First-principles data

tetragonal Sr2CuO4 (I4/mmm, no. 139)
functional: PET-OMat-S (machine-learned potential)
volume: 13.4 Å³/atom

orthorhombic Ge2SSe (Pmn21, no. 31)
functional: rev-vdW-DF2
volume: 22.3 Å³/atom

tetragonal Ga2AlPAs2 (I-4m2, no. 119), (001)-plane biaxial strain: +2%
functional: DFT-PBE
volume: 23.2 Å³/atom

Sr2ScNbO6 (P4/mmm)
functional: DFT-PBEsol
volume: 13.2 Å³/atom

cubic TiC, external pressure of 7.5 GPa
functional: DFT-PBE
volume: 9.9 Å³/atom
measured: TiC (Fm-3m) at ambient pressure: volume = 10.13 Å³/atom (diffraction)

trigonal Ga2PAs (P3m1, no. 156)
functional: DFT-PBE
volume: 22.6 Å³/atom

orthorhombic TiSi (Cmmm, no. 65), (001)-plane biaxial strain: +1.5%
functional: DFT-r2SCAN
volume: 14.6 Å³/atom

ZrGeO4 (I-4m2), +1.5% biaxial strain in the (110) plane
functional: SevenNet-0 (machine-learned potential)
volume: 13.2 Å³/atom
measured: unstrained ZrGeO4 (I41/a): volume = 10.41 Å³/atom (diffraction)

orthorhombic ScAlN2 (Pna21, no. 33), (100)-plane biaxial strain: -0.75%
functional: SevenNet-0 (machine-learned potential)
remark: doubtful: it relaxed to a cell whose proportions differ from the given one's by over 8%
volume: 12.3 Å³/atom

ZrC (R3m)
functional: DFT-PBE
volume: 16.3 Å³/atom
measured: ZrC (Fm-3m): volume = 12.98 Å³/atom (298 K, diffraction)

tetragonal MgTiO3 (I4/mcm, no. 140)
functional: DFT-PBEsol
volume: 10.3 Å³/atom
measured: MgTiO3 (R-3): volume = 10.26 Å³/atom (diffraction)

cubic MnGa4 (Im-3m, no. 229)
functional: DFT-r2SCAN
volume: 17.3 Å³/atom

cubic Cs2IBr (Fm-3m, no. 225), (001)-plane biaxial strain: +1.6%
functional: SevenNet-0 (machine-learned potential)
volume: 48.1 Å³/atom

hcp Sn (P63/mmc, no. 194)
functional: SevenNet-0 (machine-learned potential)
volume: 28.0 Å³/atom
measured: Sn (I41/amd): volume = 27.05 Å³/atom (diffraction)

monoclinic NbMo3N4 (C2/m, no. 12), (010)-plane biaxial strain: +0.5%
functional: PET-MAD-S 1.6 (machine-learned potential)
volume: 10.3 Å³/atom

orthorhombic Mg2Zn3O5 (Imm2, no. 44), (001)-plane biaxial strain: +0.5%
functional: DFT-r2SCAN
volume: 11.9 Å³/atom